First-principles data

In9Ga3Se6TeS5 [P31m], -3% biaxial strain in the (0001) plane; PET-OMAD-S+D3(BJ) (machine-learned potential); average volume per atom 24.6 Å3/atom
rhombohedral Ga3In2P5 [R3m]; PW91; theoretical energy gap 0.60 eV [observed: Ga0.6In0.4P (alloy, F-43m): band gap 1.85 eV (approximate; 30-35 nm film made by In ion implantation of GaP(111) and annealing)]
trigonal MoNb3S7Se [P3m1]; r2SCAN (remark: doubtful); density of states N(E) averaged over approximately E_F ± 0.4 eV 0.519 states/eV per atom
rhombohedral C3Ti4 [R-3m], (10-10) plane strained biaxially by +1.5%; LDA; theoretical energy gap 0.00 eV
trigonal Hf4S2Se3Te3 [P3m1]; vdW-DF-cx; average volume per atom 25.3 Å3/atom
orthorhombic IrNbO8W2 [Cmmm], +3.38% [100]/[010] shear strain; PET-OMAD-S (machine-learned potential); elastic strain energy 0.806 meV atom⁻¹; tangential stress 0.895 GPa
trigonal Co2Fe3Pd [P-3m1]; WC; density of states N(E) averaged over approximately E_F ± 0.2 eV 1.067 states/eV per atom; electron spin polarization in an energy window around E_F -74.45 %; maximum atom-resolved spin moment 2.794 μB
trigonal S3SeV2 [P-3m1]; LDA (remark: doubtful: it includes the strain energy of another functional's geometry); ΔE relative to the P3m1 configuration 0.975 meV atom⁻¹
rutile O2Ti [P42/mnm], -1.6% axial strain in the [001] direction; GW (G0W0 from PBE); theoretical energy gap 3.17 eV [observed: unstrained O2Ti (rutile, P42/mnm): band gap 3.0 eV (bulk)]
diamond-cubic Ge [Fd-3m]; GFN1-xTB (tight binding) (remark: without LO-TO splitting); highest phonon wavenumber at q = 0 (without LO–TO splitting) 228 1/cm [observed: highest zone-centre phonon 300.7 cm⁻¹ (diamond, single crystal, 298 K, Raman scattering)]
α-Si3Ta5 [I4/mcm], (001) plane strained biaxially by -1.6%; r2SCAN; lattice parameter along the a axis 6.425 Å; c-axis length 12.02 Å; crystal density 13.24 g/cm3; mean nearest-neighbour (NN) spacing 2.538 Å; shortest bond length from Si to its first coordination sphere 2.356 Å; longest center-to-vertex distance in the Si coordination polyhedron 3.006 Å [observed: unstrained Si3Ta5 (T1, tetragonal, I4/mcm): a = 9.88 Å; unstrained Si3Ta5 (tetragonal, I4/mcm): density 12.66 g/cm³]
triclinic Ge2O8SiSn [P1], (001) plane strained biaxially by -2.25%; PBEsol; elastic strain energy 2.836 meV atom⁻¹; average in-plane stress (σ_xx + σ_yy)/2 (tensile > 0) -1.193 GPa
MnFe2Pt4Ni5 [Pmm2]; SevenNet-l3i5 (machine-learned potential); lowest q = 0 optical phonon frequency ν_opt (minus sign if imaginary) 55.78 1/cm
cubic GaSb; revPBE+D3(BJ) (remark: without LO-TO splitting); highest phonon wavenumber at q = 0 (without LO–TO splitting) 230 1/cm [observed: highest zone-centre phonon 226 cm⁻¹ (by Raman scattering, on a bulk sample)]
orthorhombic MgSeTe4Zn4 [Imm2], -2.4% axial strain in the [001] direction; PBE; hole conductivity effective mass (directional harmonic mean) 0.239 mₑ; elastic strain energy 1.955 meV atom⁻¹; uniaxial stress σ (positive in tension) -0.834 GPa
h-BN, -1.5% axial strain in the [1-100] direction; GW (G0W0 from PBE); theoretical energy gap 5.13 eV [observed: unstrained BN (hexagonal, P63/mmc): band gap 6.4 eV (approximate)]
B2 CuZr, under biaxial strain of +2% in the (111) plane, other dimensions fixed; r2SCAN; mean Fermi speed 2.781 10⁵ m/s
trigonal CeO3Sr [P3m1], (0001) plane strained biaxially by -3%; PBEsol0; theoretical direct gap E_g,dir 4.436 eV
monoclinic Cl2Ni [C2/m]; HSEsol (remark: not the ground state); theoretical energy gap 3.91 eV [observed: Cl2Ni (phase not stated): band gap 4.7 eV (charge-transfer gap)]
InCu7O4 [P2/m], +3% biaxial strain in the (100) plane; PBE; elastic strain energy 4.023 meV atom⁻¹; average in-plane stress (σ_xx + σ_yy)/2 (tensile > 0) 1.508 GPa
rhombohedral AgCuLi4P2 [R3m]; PBEsol; theoretical energy gap 0.58 eV
monoclinic Mo3N4Nb [P2/m]; PET-OMat-S (machine-learned potential); heat of formation -0.60 eV per atom
HfMoN2 [Imm2], -1% uniaxial strain along [100]; PET-OMat-S (machine-learned potential); elastic strain energy 1.194 meV atom⁻¹; uniaxial stress σ (positive in tension) -3.416 GPa
tetragonal ClLaO [P4/nmm]; HSE06@PBE; theoretical direct gap E_g,dir 6.183 eV